DFT results

cubic CdF2, (110)-oriented surface, 21.0 Å slab by DFT (LDA) (remark: doubtful: it includes the strain energy of another functional's geometry) → surface energy 0.81 J/m^2
AgPS3 [C2/m, No. 12], (110)-oriented surface, 22.6 Å slab by vdW-DF-cx → electron affinity χ 4.11 eV
Fe2CoNi [Cmcm, No. 63], (001)-oriented surface, 4.0 Å slab by DFT-PBEsol → work function Φ 4.91 eV
SnSiO4 [I-4] by RPBE → calculated minimum direct band gap 3.685 eV
ZrTiN2Cl2 [P2/m, No. 10] by PET-OMAD-S+D3(BJ) (machine-learned potential) → formation enthalpy -1.85 eV atom⁻¹
Pt3CuAl8 [Cmmm], Ga substituting for Al (next to 4 Pt), 1 in 16 by DFT-PBEsol (remark: doubtful) → substitutional energy 0.36 eV
BaMn2Sb2 [I4/mmm, No. 139], Sr(Ba) defect, site fraction 1/5 by TPSS → maximum atom-resolved spin moment 3.606 μ_B
AlTaCSi [R3m, No. 160], (11-20)-oriented surface, 9.2 Å slab by DFT-r2SCAN → work function Φ 4.13 eV
Th2CoN3 [Immm, No. 71] by DFT-PBEsol → volume per atom 13.7 A^3/atom
rock salt CaSe [Fm-3m, No. 225], (110)-oriented surface, 4.2 Å slab by DFT-PBEsol → electron affinity χ 2.34 eV; vs experiment: CaSe (Fm-3m): electron affinity 2.32 eV (temperature dependence of conductivity and thermionic emission)
vacancy-ordered double perovskite Rb2HfCl6 [Fm-3m, No. 225] by DFT-r2SCAN → calculated E_gap 4.52 eV
Ge5STe4 [Cm, No. 8], (010)-oriented surface, 8.1 Å slab by PET-OMat-S (machine-learned potential) → surface energy 0.22 J/m^2
PdTeSe [P3m1, No. 156], (11-20)-oriented surface, 3.9 Å slab by DFT-PBEsol → calculated E_gap 0.00 eV
Hf3ZrN4 [Pm-3m, No. 221], C(N) defect (next to 6 Hf), dopant: C, 25% by LAK (remark: doubtful) → electronic density of states near the Fermi level (within about 0.4 eV) 0.262 states/eV per atom
In3AlP4 [Amm2, No. 38] by DFT (LDA) → volume per atom 23.6 A^3/atom
Hf3CN2 [Immm], (001) surface, 19.3 Å film by DFT-r2SCAN → mean nearest-neighbour (NN) spacing 2.236 Å, film thickness (nucleus to nucleus) 17.57 Å, closest atom–atom distance 2.141 Å
Mg3CdZn2O6 [P3m1, No. 156], N(O) defect (site 4 of 6), site fraction 1/18 by revPBE (remark: doubtful: it includes the strain energy of another functional's geometry) → substitutional energy 4.30 eV
WMo [Pmmm, No. 47], (001)-oriented surface, 6.7 Å slab by PW91 (remark: doubtful: it includes the strain energy of another functional's geometry) → surface energy 3.05 J/m^2
CuPd2PAs [Pmm2, No. 25] by DFT-PBEsol → volume per atom 17.1 A^3/atom
PtPdGeSi [Pmn21, No. 31], Bi(Si) defect, dopant: Bi, 25% by DFT-r2SCAN → electronic density of states near the Fermi level (within about 0.4 eV) 0.309 states/eV per atom
Hf2ZrCN2 [I4/mmm, No. 139], (001)-oriented surface, 13.9 Å slab by PBE+rVV10L → work function Φ 2.63 eV
CdZnSeTe [R3m], (11-20) surface, 6.6 Å film by PBE+D3 → calculated minimum direct band gap 1.565 eV
SnSb, (100) slab, ca. 15 Å thick by DFT-PBEsol (remark: doubtful) → electronic density of states near the Fermi level (within about 0.2 eV) 0.436 states/eV per atom
Sc4AlInN6 [C2/m, No. 12], neutral Va(Sc) defect (site 2 of 2), 24 atoms/cell by optB86b-vdW → calculated largest spacing between adjacent energy levels near the Fermi level 1.316 eV, calculated electronic gap between occupied and empty levels 0.000 eV
MnP-type CrP, (100)-oriented surface, 10.6 Å slab by DFT-PBEsol (remark: doubtful) → surface energy 2.91 J/m^2
LaCoO3 [R-3c], (11-20) surface, 5.4 Å film by DFT-PBEsol → work function Φ 4.53 eV
Y2TaNbO7N [P1, No. 1], two solute atoms near each other by DFT-r2SCAN (remark: doubtful: it includes the strain energy of another functional's geometry) → pair interaction energy E_int (negative values indicate attraction) -1.523 eV
MgSn4GeO6 [Pmm2, No. 25], N(O) defect (next to 2 Mg), site fraction 1/12 by DFT-r2SCAN (remark: doubtful: it includes the strain energy of another functional's geometry) → substitutional energy 4.06 eV
WMo3S8 [Pmm2, No. 25], neutral Va(S) defect (site 1 of 4), 24 atoms per supercell, pure elements as reference by PBE+D3(BJ) → defect formation energy 3.38 eV
Ga3AlAs4 [P3m1, No. 156], (11-20)-oriented surface, 4.0 Å slab by DFT-r2SCAN → mean nearest-neighbour (NN) spacing 2.389 Å, film thickness (nucleus to nucleus) 2.428 Å, closest atom–atom distance 2.385 Å
alpha-SnO [P4/nmm], neutral O vacancy, under -0.75% of biaxial strain in the (001) plane, 32-atom cell by PBE+D3(BJ) → electronic density of states near the Fermi level (within about 0.4 eV) 0.059 states/eV per atom
Ag3Sn, (100) film, about 7 Å thick by DFT-PBEsol (remark: doubtful) → electronic density of states near the Fermi level (within about 0.2 eV) 0.306 states/eV per atom